First-principles data

With PET-MAD-S 1.6+D3(BJ) (machine-learned potential), we obtain for In$_3$Se$_2$S in Cm, no. 8 a heat of formation of -0.70 eV per atom.
With PBEsol, we obtain for Ga3AlPAs3 in R3m a heat of formation of -0.36 eV per atom.
Calculations on Pb$_3$Sn$_2$S$_5$ in C2/m, no. 12 with PET-OMat-S (machine-learned potential) yield a heat of formation of -0.50 eV per atom.
With RPBE, we obtain for Ti$_3$Co$_2$NiSi$_3$ in Amm2, no. 38 (remark: doubtful: it includes the strain energy of another functional's geometry) a heat of formation of -0.74 eV per atom.
With LDA, we obtain for MgSiO3 in R3c (remark: doubtful: it includes the strain energy of another functional's geometry) a heat of formation of -3.08 eV per atom. Experiment gives MgSiO3 (enstatite, Pbca) a formation enthalpy of -1546.8 kJ/mol (298 K).
Calculations on a two-dimensional crystal of BiSc$_3$Se$_2$S$_4$ with revTPSS (remark: doubtful: it includes the strain energy of another functional's geometry) yield a heat of formation of -1.49 eV per atom.
With PET-OMAD-S (machine-learned potential), we obtain for Cs$_4$SnPbCl$_{12}$ in P4/mmm, no. 123 a heat of formation of -1.49 eV per atom.
With PBEsol, we obtain for HfTiO$_4$ in C2/m, no. 12 a heat of formation of -3.36 eV per atom. In experiments on HfTiO4 (orthorhombic alpha-PbO2 type, disordered, Pbcn), the formation enthalpy is -2034 kJ/mol (powder, 298 K, oxide-melt solution calorimetry with tabulated oxide enthalpies).
Calculations on Sn$_2$S$_3$Se in Cm, no. 8 with PBE+D3(BJ) yield a heat of formation of -0.48 eV per atom.
With PBE+D3, we obtain for SnSi$_3$O$_8$ in C2, no. 5 (remark: doubtful: it includes the strain energy of another functional's geometry) a heat of formation of -2.46 eV per atom.
With PBEsol, we obtain for Ti$_2$MoWGe$_4$Si$_4$ in C2, no. 5 a heat of formation of -0.41 eV per atom.
With LDA, we obtain for a two-dimensional crystal of romarchite (SnO) (1 layer) (remark: doubtful: it includes the strain energy of another functional's geometry) a heat of formation of -1.41 eV per atom.
Calculations on WMoTe$_4$ in Pmn2$_1$, no. 31 with PBE (remark: doubtful: it includes the strain energy of another functional's geometry) yield a heat of formation of -0.16 eV per atom.
With vdW-DF, we obtain for PtMo$_3$Te$_5$Se$_3$ in Pm, no. 6 (remark: doubtful: it includes the strain energy of another functional's geometry) a heat of formation of -0.15 eV per atom.
Calculations on MgVF$_5$ in C2/c, no. 15 with LDA (remark: doubtful: it includes the strain energy of another functional's geometry) yield a heat of formation of -3.33 eV per atom.
With PBE+D3(BJ), we obtain for BiSbTe$_3$ in C2/m, no. 12 a heat of formation of -0.18 eV per atom.
With AM05, we obtain for α-Sr$_2$VO$_4$ in I4/mmm, no. 139 (remark: doubtful: it includes the strain energy of another functional's geometry) a heat of formation of -2.93 eV per atom.
Calculations on Cs$_6$InAs$_3$ in P2$_1$/m, no. 11 with PBE yield a heat of formation of -0.39 eV per atom.
Calculations on ε-Ti$_2$N in P4$_2$/mnm, no. 136 with PBE yield a heat of formation of -1.34 eV per atom. Measurements on Ti2N (P42/mnm) find a formation enthalpy of -397.4 kJ/mol (handbook value quoted as experimental).
Calculations on Mo$_6$C$_5$ in C2/m, no. 12 with MACE-MPA-0 (machine-learned potential) yield a heat of formation of -0.03 eV per atom.
Calculations on grossite (CaAl$_4$O$_7$) with PBE yield a heat of formation of -3.03 eV per atom. As measured, it has a formation enthalpy of -3.4753 eV/atom (298 K).
Calculations on Cd$_2$ZrTiO$_6$ in R3, no. 146 with MACE-MPA-0 (machine-learned potential) yield a heat of formation of -2.44 eV per atom.
Calculations on hexagonal CuS with PBEsol (remark: doubtful: it includes the strain energy of another functional's geometry) yield a heat of formation of -0.22 eV per atom. In experiments on it, the formation enthalpy is -53.1 kJ/mol (covellite, 298.15 K).
With PBE, we obtain for Lu$_4$MgHgS$_8$ in F$\bar{4}$3m, no. 216 (remark: doubtful: it includes the strain energy of another functional's geometry) a heat of formation of -1.71 eV per atom.